Q: What does SevenNet-l3i5 (machine-learned potential) give for Na4SiGeO6 (Cm)?
A: The shear modulus (VRH average) is 29.84 GPa, the E_Hill is 76.51 GPa, the largest normal-mode wavenumber at the simulation cell's Brillouin-zone center is 974.9 cm-1, the ΔE_mix vs. Cmc21 Na₂SiO₃ and Cmc21 Na₂GeO₃ is 2.062 meV per atom, the Poisson's ratio (Voigt–Reuss–Hill average) is 0.282 and the vL (polycrystal) is 5.837 km s⁻¹.

Task: estimate the rigid-ion Morse (force field) result for ordered Ba₂Zr₀.₅Ti₀.₅SnO₆ (I4/mmm).
Answer: shear modulus (VRH average) 91.87 GPa, E_Hill 231.6 GPa, largest normal-mode wavenumber at the simulation cell's Brillouin-zone center 825.8 cm-1, ΔE_mix vs. P4/mmm Ba₂TiSnO₆ and P4/mmm Ba₂ZrSnO₆ -4.483 meV per atom, Poisson's ratio (Voigt–Reuss–Hill average) 0.261 and vL (polycrystal) 6.516 km s⁻¹

Task: estimate the PET-OMat-S+D3(BJ) (machine-learned potential) result for ordered MoTe₀.₅S₁.₅ (Cm).
Answer: shear modulus (VRH average) 35.79 GPa, E_Hill 89.68 GPa and Poisson's ratio (Voigt–Reuss–Hill average) 0.253

Q: What does MACE-MPA-0 (machine-learned potential) give for Mg2SnGeO6 (R3)?
A: The shear modulus (VRH average) is 85.04 GPa, the E_Hill is 216.2 GPa, the largest normal-mode wavenumber at the simulation cell's Brillouin-zone center is 638.4 cm-1, the ΔE_mix vs. R32 MgGeO₃ and R32 MgSnO₃ is 4.943 meV per atom, the Poisson's ratio (Voigt–Reuss–Hill average) is 0.271 and the vL (polycrystal) is 7.246 km s⁻¹.

Task: estimate the SevenNet-0 (machine-learned potential) result for cubic perovskite SnCaO₃.
Answer: shear modulus (VRH average) 85.51 GPa, E_Hill 215.8 GPa, stiffness matrix element C11 291.3 GPa, stiffness matrix element C12 80.62 GPa, stiffness matrix element C44 74.36 GPa and Poisson's ratio (Voigt–Reuss–Hill average) 0.262
In the lab, SnCaO3 (Pnma) shows a shear modulus of 89.3 GPa (powder, ultrasonic interferometry).

Q: What does PBEsol give for Al3InN4 (P-43m)?
A: The shear modulus (VRH average) is 95.83 GPa, the E_Hill is 244.6 GPa, the ΔE_mix vs. F4̄3m InN and F4̄3m AlN is 48.38 meV per atom, the Poisson's ratio (Voigt–Reuss–Hill average) is 0.276, the empirical-model Hv is 14.47 GPa and the vL (polycrystal) is 8.289 km s⁻¹.

Task: estimate the SevenNet-0 (machine-learned potential) result for ordered LiGa₀.₅Al₀.₅O₂ (C2/m).
Answer: shear modulus (VRH average) 69.73 GPa, E_Hill 176.7 GPa, Poisson's ratio (Voigt–Reuss–Hill average) 0.267, vL (polycrystal) 7.275 km s⁻¹, transverse wave speed cT in a polycrystalline solid 4.102 km s⁻¹ and Debye temperature ΘD from the average sound velocity 659.4 K

Task: estimate the PET-OMat-S+D3(BJ) (machine-learned potential) result for Cd4HgTe2Se3 (Cm).
Answer: shear modulus (VRH average) 12.47 GPa, E_Hill 34.22 GPa, largest normal-mode wavenumber at the simulation cell's Brillouin-zone center 187.8 cm-1, ΔE_mix vs. Imm2 Cd₄HgTe₅ and Imm2 Cd₄HgSe₅ 10.57 meV per atom, Poisson's ratio (Voigt–Reuss–Hill average) 0.372 and vL (polycrystal) 3.169 km s⁻¹